Formula, Space group, Method, Remark, Result, measured
Cs4P2O7, Cm, DFT (r2SCAN), -, density ρ 3.87 g/cm³; energy above the convex hull of competing phases 37 meV/atom; cohesive energy E_c 4.64 eV atom⁻¹, -
ZnNi2O4, I41/a, r2SCAN+U, -, largest atomic magnetic moment 1.00 μB; saturation magnetization 0.34 T; energy by which FM order is favored over the best competing order 8 meV per magnetic atom, -
MoN, Pnma, DFT (PBEsol), -, formation energy -0.60 eV atom⁻¹, MoN (phase not stated): formation enthalpy = -70 kJ/mol
Hg3Te2I2, R32, "an optimally tuned hybrid (PBE-based, with a spin-orbit correction)", -, theoretical difference between the minimum direct gap and the fundamental gap with the optimally tuned hybrid functional 0.00 eV, -
B7Se2, C2, r2SCAN+rVV10, -, formation energy -0.10 eV atom⁻¹, -
Rb2Te, P6222, r2SCAN+rVV10, -, average volume per atom 41.4 Å^3/atom, -
(H3O)Cl3, Cm, rev-vdW-DF2, -, magnetic moment per atom 0.00 μB/atom, -
Sr2SbI, R-3m, DFT (PBE), -, density ρ 4.32 g/cm³; energy above the convex hull of competing phases -20 meV/atom; cohesive energy E_c 3.15 eV atom⁻¹, -
Pt3Hg, I4/mmm, DFT (r2SCAN), -, density ρ 19.91 g/cm³; energy above the convex hull of competing phases 90 meV/atom; cohesive energy E_c 4.33 eV atom⁻¹; DOS at the Fermi level 1.23 per eV per atom, -
Sc5Al2Si, Cmcm, DFT (PBE), -, average volume per atom 21.2 Å^3/atom, -
MnRuOs3, Cmcm, DFT (r2SCAN), -, formation energy -0.03 eV atom⁻¹, -
Mn2AuGe, P4/mmm, DFT (r2SCAN), -, formation energy -0.15 eV atom⁻¹, -
LuAg2Al, Fm-3m, DFT (r2SCAN), -, magnetic moment per atom 0.00 μB/atom, -
SrTi2O4, Cmcm, DFT (r2SCAN), -, density ρ 5.14 g/cm³; cohesive energy E_c 6.37 eV atom⁻¹, -
Hg3ScBr6, C2/m, r2SCAN+rVV10, -, average volume per atom 29.9 Å^3/atom, -
pyrochlore Hg2Ni2OF6, -, r2SCAN+U+rVV10, -, formation energy -1.84 eV atom⁻¹, -
K2LiIrF6, Fm-3m, DFT (r2SCAN), -, density ρ 4.96 g/cm³; energy above the convex hull of competing phases -6 meV/atom; cohesive energy E_c 4.14 eV atom⁻¹, -
Zn2ThSe4, Cccm, "r2SCAN+rVV10, from the elastic constants", -, polycrystalline longitudinal sound velocity 4.08 km/s; v_t (polycrystal) 2.28 km/s; elastic Debye temperature 262 K, -
Eu3AsI3, I4132, r2SCAN+rVV10, the magnetic order is undecided, largest atomic magnetic moment 6.86 μB; saturation magnetization 0.96 T; absolute spin polarisation at the Fermi level 100 %, -
Cu5Ni2O7, P-1, DFT (r2SCAN), -, largest atomic magnetic moment 1.55 μB; saturation magnetization 0.00 T; energy by which FM order is favored over the best competing order -38 meV per magnetic atom, -
LiTaIr2, Fm-3m, DFT (r2SCAN), -, bulk modulus K 243 GPa, -
CeRhZn, Pnma, DFT (r2SCAN), -, formation energy -0.69 eV atom⁻¹, -
AlHSe, P3m1, r2SCAN+rVV10, -, theoretical lowest direct bandgap 3.80 eV, -
CsTmZnTe3, Cmcm, r2SCAN+rVV10, -, average volume per atom 34.9 Å^3/atom, "volume = 34.86 Å³/atom (153 K, diffraction)"